Simulation summary

trigonal Sb2SrZn2 (P-3m1)
functional: r²SCAN
volume: 27 Å3/atom
lab value: volume 27.06 Å³/atom (diffraction)